Computed values

* wolframite-type ZnWO$_4$: HSE06+D3 aggregate shear modulus 59.2 GPa, orientation-averaged Young's modulus 159 GPa, isotropic transverse contraction ratio 0.340, elastic stiffness constant C$_{11}$ 250 GPa, elastic stiffness constant C$_{12}$ 115 GPa, elastic stiffness constant C$_{13}$ 128 GPa
* Cs$_2$W$_3$O$_9$(TeO$_3$) (P6$_3$, #173): MS2 aggregate shear modulus 27.9 GPa, orientation-averaged Young's modulus 71.3 GPa, isotropic transverse contraction ratio 0.277, elastic stiffness constant C$_{11}$ 158 GPa, elastic stiffness constant C$_{12}$ 63.7 GPa, elastic stiffness constant C$_{13}$ 26.7 GPa
* calcite-type CoCO$_3$: PBE0 aggregate shear modulus 60.6 GPa, orientation-averaged Young's modulus 157 GPa, isotropic transverse contraction ratio 0.296, elastic stiffness constant C$_{11}$ 260 GPa, elastic stiffness constant C$_{12}$ 108 GPa, elastic stiffness constant C$_{13}$ 78.0 GPa
* C15 CaAl$_2$: revPBE+D3 aggregate shear modulus 49.1 GPa, orientation-averaged Young's modulus 117 GPa, isotropic transverse contraction ratio 0.190, elastic stiffness constant C$_{11}$ 129 GPa, elastic stiffness constant C$_{12}$ 29.8 GPa, elastic stiffness constant C$_{13}$ 29.8 GPa [lab value: Young's modulus = 85.5 GPa (nanoindentation), C11 = 97 GPa]
* cubic SrCl$_2$: rVV10 aggregate shear modulus 14.5 GPa, orientation-averaged Young's modulus 38.8 GPa, isotropic transverse contraction ratio 0.336, elastic stiffness constant C$_{11}$ 74.2 GPa, elastic stiffness constant C$_{12}$ 22.0 GPa, elastic stiffness constant C$_{13}$ 22.0 GPa [lab value: shear modulus = 14.69 GPa (fluorite, 300 K, Hill average from single-crystal constants, resonance), Poisson's ratio = 0.327 (fluorite, 298 K, Hill average of single-crystal constants, Brillouin scattering elastic constants), C11 = 70.2 GPa (195 K, ultrasonic pulse echo), C12 = 17.3 GPa (195 K, ultrasonic pulse echo)]
* AlB2-type TiB$_2$ (P6/mmm, #191): RPBE aggregate shear modulus 246 GPa, orientation-averaged Young's modulus 551 GPa, isotropic transverse contraction ratio 0.121, elastic stiffness constant C$_{11}$ 626 GPa, elastic stiffness constant C$_{12}$ 65.2 GPa, elastic stiffness constant C$_{13}$ 98.2 GPa [lab value: shear modulus = 255 GPa (polycrystal, 293 K, evaluated trend of published measurements), Young's modulus = 530 GPa (ceramic, 298 K, approximate, sonic velocity), Poisson's ratio = 0.11 (298 K), C11 = 690 GPa (single crystal), C12 = 48.98 GPa (single crystal, 300 K), C13 = 93 GPa (single crystal, dynamic resonance)]
* stibnite (Sb$_2$S$_3$): PBE+D3 aggregate shear modulus 19.6 GPa, orientation-averaged Young's modulus 49.3 GPa, isotropic transverse contraction ratio 0.256, elastic stiffness constant C$_{11}$ 41.8 GPa, elastic stiffness constant C$_{12}$ 18.7 GPa, elastic stiffness constant C$_{13}$ 15.4 GPa
* rock-salt LiBr (Fm-3m): vdW-DF3-opt2 aggregate shear modulus 19.5 GPa, orientation-averaged Young's modulus 47.9 GPa, isotropic transverse contraction ratio 0.225, elastic stiffness constant C$_{11}$ 52.6 GPa, elastic stiffness constant C$_{12}$ 17.2 GPa, elastic stiffness constant C$_{13}$ 17.2 GPa [lab value: shear modulus = 14.7 GPa (rock salt, 300 K, Hill average of single-crystal elastic constants, ultrasonic pulse), Young's modulus = 37.67 GPa (NaCl structure, polycrystal, 298 K, Voigt-Reuss-Hill average of single-crystal constants, from single-crystal elastic constants), Poisson's ratio = 0.256 (298 K, isotropic value quoted from compiled elastic data), C11 = 39.29 GPa (B1, single crystal, 298 K, adiabatic), C12 = 18.8 GPa (rock salt, single crystal)]
* B3 BeTe: vdW-DF2 aggregate shear modulus 38.2 GPa, orientation-averaged Young's modulus 91.7 GPa, isotropic transverse contraction ratio 0.201, elastic stiffness constant C$_{11}$ 89.6 GPa, elastic stiffness constant C$_{12}$ 31.8 GPa, elastic stiffness constant C$_{13}$ 31.8 GPa [lab value: BeTe (F-43m): C11 = 89 GPa (film, Raman frequencies of folded acoustic phonons)]
* Mn$_2$SiO$_4$ (Pnma, #62): PBE aggregate shear modulus 38.6 GPa, orientation-averaged Young's modulus 104 GPa, isotropic transverse contraction ratio 0.349, elastic stiffness constant C$_{11}$ 144 GPa, elastic stiffness constant C$_{12}$ 83.8 GPa, elastic stiffness constant C$_{13}$ 74.8 GPa [lab value: shear modulus = 54.6 GPa (olivine, single crystal, 298 K, Hill average of single-crystal constants, resonance), Poisson's ratio = 0.314 (olivine, single crystal, 298 K, Hill average of single-crystal constants, resonance)]
* gamma'-MoC: MS2 aggregate shear modulus 134 GPa, orientation-averaged Young's modulus 357 GPa, isotropic transverse contraction ratio 0.332, elastic stiffness constant C$_{11}$ 523 GPa, elastic stiffness constant C$_{12}$ 180 GPa, elastic stiffness constant C$_{13}$ 332 GPa [lab value: MoC (hexagonal): Poisson's ratio = 0.204]
* karrooite (MgTi$_2$O$_5$): revPBE aggregate shear modulus 68.9 GPa, orientation-averaged Young's modulus 180 GPa, isotropic transverse contraction ratio 0.303, elastic stiffness constant C$_{11}$ 283 GPa, elastic stiffness constant C$_{12}$ 137 GPa, elastic stiffness constant C$_{13}$ 98.1 GPa [lab value: Young's modulus = 250 GPa (298 K)]